Computed values

## gamma-iron
EAM (force field) results
remark: not the ground state
volume per atom: 12 Å3/atom
measured: volume = 11.89 Å³/atom (diffraction)

## tetragonal RbLiCd2Cl6 (P4/mmm), at 3 GPa
PBE results
volume per atom: 26 Å3/atom

## orthorhombic Nb3CrN4 (Imm2), -0.5% biaxial strain in the (010) plane
CHGNet 0.3.0 (machine-learned potential) results
volume per atom: 10 Å3/atom

## SrCu2N2 (P2/m), +0.75% biaxial strain in the (010) plane
PBE results
volume per atom: 15 Å3/atom

## orthorhombic InGaSb2 (Ima2)
PBEsol+D3 results
volume per atom: 32 Å3/atom

## orthorhombic BTO, -0.5% biaxial strain in the (001) plane
rigid-ion Morse (force field) results
remark: doubtful
volume per atom: 13 Å3/atom
measured: unstrained BaTiO3 (Amm2): volume = 12.85 Å³/atom (diffraction)

## trigonal TaNb2TiCo8 (P3m1)
SevenNet-0 (machine-learned potential) results
volume per atom: 13 Å3/atom

## hexagonal tungsten carbide
PBE results
volume per atom: 10 Å3/atom
measured: volume = 10.38 Å³/atom (300 K, diffraction)

## monoclinic AgCoP2O7 (P21)
PBE+U results
volume per atom: 13 Å3/atom

## bcc indium
PBEsol results
volume per atom: 26 Å3/atom
measured: In (I4/mmm): volume = 25.49 Å³/atom (diffraction)

## In5AlN6 (P3m1)
PET-MAD-S 1.6 (machine-learned potential) results
volume per atom: 15 Å3/atom

## monoclinic Ga5PAs4 (Cm)
GFN1-xTB (tight binding) results
volume per atom: 24 Å3/atom

## TaMo2N3 (C2/m), at 7.5 GPa
PET-MAD-S 1.6 (machine-learned potential) results
remark: doubtful: it relaxed to a cell whose proportions differ from the given one's by over 8%
volume per atom: 10 Å3/atom

## monoclinic InAuS3 (C2/c), +1.2% biaxial strain in the (100) plane
PBE results
volume per atom: 23 Å3/atom

## tetragonal Ba4HfSnZr2O12 (P4/mmm)
PBEsol results
volume per atom: 14 Å3/atom

## orthorhombic Ba2SrTi3O9 (Cmmm), +1% biaxial strain in the (001) plane
PBEsol results
volume per atom: 12 Å3/atom

## SiZrO4 (I-4m2), -2.4% biaxial strain in the (001) plane
SevenNet-l3i5 (machine-learned potential) results
volume per atom: 12 Å3/atom
measured: unstrained SiZrO4 (I41/amd): volume = 10.94 Å³/atom (diffraction)

## SrAl2ZrO6 (P4/mmm)
r2SCAN results
volume per atom: 10 Å3/atom

## trigonal MgZnTe2 (P3m1), -1% biaxial strain in the (0001) plane
PBE+D3(BJ) results
volume per atom: 30 Å3/atom

## 3R-MoSSe
PET-OMAD-S+D3(BJ) (machine-learned potential) results
volume per atom: 17 Å3/atom

## monoclinic Ba2LaAg5S6 (C2/m), -1.2% biaxial strain in the (001) plane
PBEsol results
volume per atom: 23 Å3/atom
measured: unstrained Ba2LaAg5S6 (C2/m): volume = 23.47 Å³/atom (diffraction)

## monoclinic Ga3Al5N3As5 (Cm), +1% biaxial strain in the (100) plane
PET-OMat-S (machine-learned potential) results
volume per atom: 19 Å3/atom

## rhombohedral Ti4VCN4 (R3m), -0.75% biaxial strain in the (0001) plane
LDA results
volume per atom: 9 Å3/atom

## MnFeNi (P3m1)
optB88-vdW results
volume per atom: 11 Å3/atom

## Al2TaNbO8 (Cm), +1.2% biaxial strain in the (001) plane
PET-MAD-S 1.6 (machine-learned potential) results
volume per atom: 12 Å3/atom

## tetragonal SnCdSe2 (P4/mmm)
PBEsol+D3(BJ) results
volume per atom: 23 Å3/atom

## Fe3Co (Pm-3m)
PBEsol results
remark: doubtful
volume per atom: 10 Å3/atom

## trigonal CrMnP2 (P-3m1)
PBE results
volume per atom: 12 Å3/atom

## cubic TiTaMo2 (Fm-3m)
revPBE results
volume per atom: 17 Å3/atom

## monoclinic Hf2V2Si3Ge (Pm), +1.6% biaxial strain in the (001) plane
PBE results
volume per atom: 16 Å3/atom

## perovskite KTO
PBEsol results
volume per atom: 13 Å3/atom
measured: volume = 12.69 Å³/atom (298 K, diffraction)

## CsCl-type TiCu, started as CsCl type
SevenNet-0 (machine-learned potential) results
volume per atom: 15 Å3/atom
measured: TiCu (P4/mmm): volume = 14.08 Å³/atom (diffraction)